Computed values

Hg2GeSe4 in C2 | DFT-PBE | mean atomic volume 28.3 Å³ per atom; vs experiment: Hg2GeSe4 (I-4): volume 25.87 Å³/atom (150 K, diffraction)
ScAu3 in P6_3/mmc | DFT-PBEsol | calculated band gap 0.00 eV
ZrNiSi2 in Pmn21, (010) surface, 11.3 Å film | revPBE (remark: doubtful: it includes the strain energy of another functional's geometry) | surface energy 1.96 J m⁻²
Ca2WN2 (010) surface in C2/m, 10.3-Å-thick slab | RPBE | D(E) averaged from about 0.2 eV below to about 0.2 eV above EF 0.454 states/eV per atom
Ti2ZrSSe5 in P3m1, neutral interstitial selenium, 36-atom simulation cell | r2SCAN+rVV10 (remark: doubtful) | D(E) averaged from about 0.4 eV below to about 0.4 eV above EF 0.303 states/eV per atom
CSi7 in R3, substitutional arsenic impurity at the silicon site (site 3 of 3), site fraction 1/28 | DFT-PBEsol | D(E) averaged from about 0.4 eV below to about 0.4 eV above EF 0.211 states/eV per atom
L12 LaPd3 in Pm-3m | PET-OMat-S (machine-learned potential) | mean atomic volume 18.9 Å³ per atom; vs experiment: volume 18.85 Å³/atom (diffraction)
CuAl (11-20) surface in R-3m, 8.2-Å-thick slab | DFT-PBEsol (remark: doubtful) | D(E) averaged from about 0.2 eV below to about 0.2 eV above EF 0.492 states/eV per atom
Ga2Al2SiO8 in Cm, substitutional nitrogen impurity at the oxygen site (next to 2 Al and 1 Si), 12.5% N-doped | mBJ | net μ_spin per cell 1 Bohr magnetons | highest spin moment of any atom 0.598 Bohr magnetons
4H-SiC in P63mc, (10-10) surface, 8.0 Å film, hydrogen-capped | DFT-PBEsol | calculated band gap 2.63 eV; vs experiment: bulk SiC (4H, P63mc): band gap 3.2 eV (298 K)
t-hafnia | optB88-vdW (remark: doubtful) | directional harmonic mean hole mass ⟨1/mh*⟩⁻¹ 1.204 m_e
TiBiScRuO6 in R3 | DFT-PBEsol | conduction-band effective mass 3.40 m_e